First-principles data

Q: What does LDA+U give for AmO2 (space group Fm-3m)?
A: The net magnetic moment is 1.67 μB/atom.

Task: estimate the HSEsol result for Ba4IrO6 (space group R-3c).
Answer: net magnetic moment 0.09 μB/atom

Task: estimate the DFT-r2SCAN result for CrHgO2 (space group R-3m) (moments aligned ↑↑↓↓).
Answer: net magnetic moment 0.00 μB/atom

Task: estimate the AM05 result for CaMnRuGe2 (space group I-4m2) (magnetic ordering: 120° spiral).
Answer: net magnetic moment 0.00 μB/atom

Task: estimate the PBEsol+D3(BJ) result for Cu2CdSnO4 (space group C2).
Answer: net magnetic moment 0.00 μB/atom

Task: estimate the DFT-HSE06 result for CrSe (space group I-4m2).
Answer: net magnetic moment 0.00 μB/atom

Q: What does DFT-HSE06 give for LaCr2SiGeC (space group P4mm)?
A: The net magnetic moment is 0.70 μB/atom.

Q: What does DFT-PBEsol give for Fe2AlGe (space group I4/mmm)?
A: The net magnetic moment is 0.06 μB/atom.

Q: What does DFT-HSE06 give for CrCoPt6 (space group P4mm)?
A: The net magnetic moment is 0.00 μB/atom.

Q: What does DFT-r2SCAN give for Fe5Co2Pt2Ni (space group P4mm)?
A: The net magnetic moment is 2.01 μB/atom.

Q: What does DFT-r2SCAN give for Cs2MoI3Br3 (space group P-3m1) (biaxial ε_∥ = -1%, (0001) plane)?
A: The net magnetic moment is 0.22 μB/atom.

Task: estimate the AM05 result for WMnFeZn (space group F-43m) (on the lattice of WMnFeAl).
Answer: net magnetic moment 0.21 μB/atom

Q: What does DFT-HSE06 give for Fe2MnB2 (space group P4/mbm)?
A: The net magnetic moment is 1.51 μB/atom.

Q: What does r2SCAN+rVV10 give for KMnCl3 (space group Pm-3m) (-3% biaxial strain in the (111) plane, other dimensions held)?
A: The net magnetic moment is 0.00 μB/atom.

Q: What does LDA+U+SOC give for Gd2Ni2In (space group P4/mbm)?
A: The net magnetic moment is 2.84 μB/atom.

Q: What does DFT-PBEsol give for EuPd5 (space group P6/mmm) (+0.5% biaxial strain in the (0001) plane)?
A: The net magnetic moment is 1.09 μB/atom.

Task: estimate the DFT-r2SCAN result for HfFeGe (space group P63/mmc).
Answer: net magnetic moment 0.76 μB/atom

Q: What does AM05 give for MoMnNi2 (space group I4/mmm)?
A: The net magnetic moment is 0.48 μB/atom.

Q: What does MVS give for CrPd5Te (space group P4/mmm)?
A: The net magnetic moment is 0.00 μB/atom.

Task: estimate the DFT (LDA) result for SnV3S5Te3 (space group P3m1).
Answer: net magnetic moment 0.17 μB/atom

Q: What does DFT-PBEsol give for Mn5Ir (space group Cmmm)?
A: The net magnetic moment is 0.00 μB/atom.

Task: estimate the BEEF-vdW result for Ba3Mn2FeO9 (space group P3m1).
Answer: net magnetic moment 0.27 μB/atom

Task: estimate the DFT-PBEsol result for MnFe2Pt9 (space group P4/mmm) (remark: not the ground state).
Answer: net magnetic moment 1.07 μB/atom

Task: estimate the rMS-RPBEl result for Fe2Pt3Ni2 (space group Cm) (biaxial ε_∥ = -3%, (010) plane).
Answer: net magnetic moment 1.18 μB/atom

Task: estimate the DFT-r2SCAN result for NbTaCo3Ir (space group R3m).
Answer: net magnetic moment 0.82 μB/atom

Q: What does DFT-PBEsol give for HfFe2Al (space group Fm-3m)?
A: The net magnetic moment is 0.22 μB/atom.

Q: What does PBE0-1/3 give for RbCrSe2O8 (space group P-3) (magnetic ordering: UUD)?
A: The net magnetic moment is 0.08 μB/atom.

Q: What does HSE06+D3 give for alpha-O (space group C2/m) (at 4.5 GPa)?
A: The net magnetic moment is 1.00 μB/atom.

Q: What does DFT-HSE06 give for La2Fe17 (space group R-3m) (biaxial ε_∥ = -2%, (0001) plane)?
A: The net magnetic moment is 2.33 μB/atom.

Q: What does DFT-HSE06 give for Ni2In-type MnNiSi?
A: The net magnetic moment is 1.34 μB/atom.
When MnNiSi (Pnma) is measured, the saturation moment per atom is 0.773 μB (300 K, at 20 kOe).

Q: What does DFT-r2SCAN give for L12 TiCo3 (uniaxial [111] strain of +2.4%) (remark: doubtful)?
A: The net magnetic moment is 0.70 μB/atom.

Q: What does PBEsol+SOC give for Fe3Sn (space group P63/mmc) (parallel spins)?
A: The net magnetic moment is 1.64 μB/atom.
Experimentally, Fe3Sn (P63/mmc) has a net moment of 1.7 μB/atom (at 2 K, by SQUID magnetometry, on a single crystal).